InTe, sheet
functional: HSE06@PBE
calculated minimum direct band gap: 1.954 eV

β-Si3N4, [11-20] axis strained uniaxially by +4.5%
functional: PBE
remark: doubtful
strain energy per atom: 20.92 meV/atom

BaMnSb2 [#139]
functional: RPBE
remark: not the ground state
spin polarization ratio near the Fermi energy: -4.37 %
largest atomic spin magnetic moment: 3.502 μB
lab value: ordered moment 3.95 μB (for Mn, at 4 K, by neutron diffraction, on a single crystal)

Pb3Hg3S2Se4 [#99], using the Pb3Cd3S2Se4 cell parameters
functional: r2SCAN
mean NN distance: 2.801 Å
mean bond length between the Hg site and its 6 nearest neighbours: 2.915 Å

Sn2PbSi2 [#160], using the Sn2GeSi2 cell parameters
functional: r2SCAN
electronic density of states near the Fermi level (within about 0.2 eV): 0.101 states/eV per atom

BaSrZr2O6 [#123], biaxially strained by +0.75% in the (001) plane
functional: PBE
strain energy per atom: 1.532 meV/atom
half-trace of the in-plane stress tensor (compression negative): 2.441 GPa

cubic Laves phase NbCr2
functional: PBEsol
electronic density of states near the Fermi level (within about 0.2 eV): 1.113 states/eV per atom

Ge7Si5 [#5]
functional: PBEsol
formation enthalpy: 0.01 eV/atom

CdCu3O4 [#221]
functional: PET-OMat-S (machine-learned potential)
polycrystalline shear modulus in the Voigt-Reuss-Hill approximation: 23.20 GPa
Hill Young's modulus EH: 66.34 GPa
elastic modulus C11: 182.1 GPa
elastic modulus C12: 144.5 GPa
elastic modulus C44: 26.71 GPa
VRH Poisson's ratio: 0.430

NiB [#194], biaxially strained by +1% in the (0001) plane
functional: RPBE
electronic density of states near the Fermi level (within about 0.2 eV): 0.569 states/eV per atom
average Fermi velocity: 3.657 10⁵ m/s
strain energy per atom: 1.094 meV/atom
half-trace of the in-plane stress tensor (compression negative): 2.306 GPa

MoPtS4 [#12]
functional: HSE06
calculated energy band gap: 0.00 eV

CaTe [#194]
functional: PET-OMAD-S (machine-learned potential)
volume per atom: 38.6 Å³ per atom
lab value: CaTe (Fm-3m): volume 31.93 Å³/atom (diffraction)

WAl5 [#182], [0001] axis strained uniaxially by +1.6%
functional: LDA
volume per atom: 15.0 Å³ per atom

CoNi [Pm-3m]
functional: LDA
remark: doubtful: it includes the strain energy of another functional's geometry
formation enthalpy: 0.19 eV/atom

Cd5S3SeTe [Imm2]
functional: LDA
average electron effective mass: 0.06 m₀

TiSiO4 [#3]
functional: SCAN
remark: doubtful
harmonic average of the effective mass of holes over crystal directions: 2.083 m₀